Calculated properties

| compound | symmetry | system | theory | remark | result | experimental value |
|---|---|---|---|---|---|---|
| monoclinic GeSi$_2$ (100) surface | C2/m | film thickness: 11.7 Å, termination: H | PBEsol | - | calculated lowest direct bandgap 0.861 eV | - |
| hexagonal Mg$_2$PCl (11$\bar{2}$0) surface | P$\bar{6}$m2 | 9.0 Å thick | LDA | doubtful: it includes the strain energy of another functional's geometry | specific surface energy 0.23 J/m^2 | - |
| orthorhombic TaW$_2$ | Fmmm | neutral hydrogen in an interstitial position, supercell of 36 atoms | PBEsol | - | DOS within ~0.4 eV of E$_F$ 0.444 states/eV per atom | - |
| cubic Ba (111) surface | Fm$\bar{3}$m | 14.3 Å thick | r2SCAN | - | calculated energy band gap 0.00 eV | bulk Ba (phase not stated): band gap = 0 eV (metallic, no gap) |
| FeB | Cmcm | (001) surface, 8.9 Å film | PET-OMat-S (machine-learned potential) | - | specific surface energy 3.03 J/m^2 | - |
| triclinic Na$_7$Al$_3$O$_8$ | P$\bar{1}$ | neutral missing sodium atom (site 7 of 7), supercell of 36 atoms | r2SCAN | - | calculated largest gap near E$_F$ 3.639 eV; calculated energy gap between occupied and unoccupied states 0.000 eV | - |
| Ni3In2Bi2 | C2/m | (001) surface, 10.5 Å film | PBE | - | electron work function 3.88 eV | - |
| β-Ag$_2$Te | - | neutral missing silver atom (10-fold site), supercell of 24 atoms | r2SCAN | - | average displacement of first-nearest-neighbor atoms away from the defect site -0.052 Å; maximum displacement of a host atom from its unrelaxed position 0.210 Å | - |
| orthorhombic HfZr$_2$N$_3$ | Immm | carbon atom occupying a nitrogen lattice site (site 1 of 2), 6.67% C doping | r2SCAN | doubtful: the k-mesh, or the interpolation on it, may be too coarse | DOS within ~0.4 eV of E$_F$ 0.306 states/eV per atom | - |
| TaWS2Se2 | P-6m2 | neutral Li interstitial, 24-atom cell | LDA | - | DOS within ~0.4 eV of E$_F$ 0.329 states/eV per atom | - |
| cubic Laves phase HfZn$_2$ | - | - | rSCAN | - | DOS within ~0.4 eV of E$_F$ 0.876 states/eV per atom | - |
| tetragonal SnPbGe$_2$Se$_4$ | P4/mmm | - | LDA | - | average volume per atom 24.1 Å³ per atom | - |
| tetragonal SrZnNF (100) surface | P4/nmm | 5.5 Å thick | PBE | - | ionisation energy 3.46 eV | - |
| BiSbSeTe$_2$ | - | neutral missing antimony atom (next to 1 Se and 5 Te) in a sheet, supercell of 20 atoms | LDA | - | electron work function 5.43 eV | - |
| BiSbTe3 | R3m | sheet, 1 layer | HSE06@PBE | doubtful | ionisation energy 5.22 eV | - |
| tetragonal Hf$_2$ZrTiO$_8$ | I$\bar{4}$ | - | PBEsol | - | highest Gamma-point phonon wavenumber of the calculated cell 735.3 cm⁻¹; mixing enthalpy with respect to I$\bar{4}$2m Zr$_3$TiO$_8$ and I$\bar{4}$2m Hf$_3$TiO$_8$ -0.009 meV atom⁻¹ | - |
| orthorhombic GaAlSb$_2$ (010) surface | Pmc2$_1$ | 22.5 Å thick | PBE | doubtful: it includes the strain energy of another functional's geometry | specific surface energy 0.49 J/m^2 | - |
| C54 TiSi$_2$ (010) surface | - | 12.3 Å thick | PBEsol | - | average nearest-neighbor distance 2.509 Å; slab thickness between the outermost nuclei 11.29 Å; shortest interatomic distance 2.482 Å | - |
| trigonal TaMoSSe$_3$ | P3m1 | - | r2SCAN+D3(BJ) | - | ΔE$_f$ -0.92 eV per atom | - |
| tetragonal CsKH$_2$F$_4$ | I422 | - | LDA | - | average volume per atom 14.8 Å³ per atom | - |
| monoclinic IrPt$_2$PdSi$_4$ | Pm | ε$_{biaxial}$ = +2%, strain plane (001) in the ordered-cell basis | rVV10 | - | DOS within ~0.4 eV of E$_F$ 0.242 states/eV per atom | - |
| monoclinic TiSnS$_2$Se$_2$ | C2/m | 2D sheet, number of layers: 1 | PBE+D3(BJ) | - | energy of cleavage 0.38 J/m^2 | - |
| Y2Sc3AlN6 | Cm | neutral N vacancy (next to 1 Sc and 4 Y), 36-atom cell | PBEsol | - | average displacement of first-nearest-neighbor atoms away from the defect site 0.054 Å; maximum displacement of a host atom from its unrelaxed position 0.152 Å | - |
| WS$_2$ | - | neutral missing tungsten atom in a sheet, W-rich environment, 36 atoms per supercell | PBE | doubtful: it includes the strain energy of another functional's geometry | energy of formation 6.70 eV | - |
| orthorhombic InGaP$_2$ (100) surface | Pmn2$_1$ | 8.0 Å thick | PBEsol | - | ionisation energy 5.46 eV | - |
| orthorhombic ZrTiSi$_2$ (100) surface | Pmn2$_1$ | 7.4 Å thick | MACE-MPA-0 (machine-learned potential) | - | specific surface energy 1.87 J/m^2 | - |
| monoclinic AuIn$_4$ (100) surface | C2/m | 12.3 Å thick | PBEsol | - | DOS within ~0.2 eV of E$_F$ 0.473 states/eV per atom | - |
| hexagonal Re$_3$Ni (0001) surface | P6$_3$/mmc | 8.7 Å thick | PBE | - | DOS within ~0.2 eV of E$_F$ 0.622 states/eV per atom | - |
| orthorhombic InGaTe$_2$ | I222 | - | LDA | doubtful: it includes the strain energy of another functional's geometry | mixing enthalpy with respect to I4/mcm InTe and I4/mcm GaTe 8.245 meV atom⁻¹ | - |
| monoclinic SnGeSi$_{10}$ | Pm | - | revPBE | doubtful: it includes the strain energy of another functional's geometry | ΔE$_f$ 0.06 eV per atom | - |
| galena (PbS) | Fm$\bar{3}$m | (110) surface, 8.3 Å thick | HSE06@PBE | - | calculated energy band gap 1.93 eV | bulk PbS (Fm-3m): band gap = 0.4 eV (bulk) |
| orthorhombic PtSn$_4$ (001) surface | Ccce | 6.4 Å thick | LDA | - | electron work function 4.37 eV | PtSn4 (orthorhombic PtSn4, Ccce): work function = 4.7 eV (film, (010) face, photoemission secondary electron cut-off) |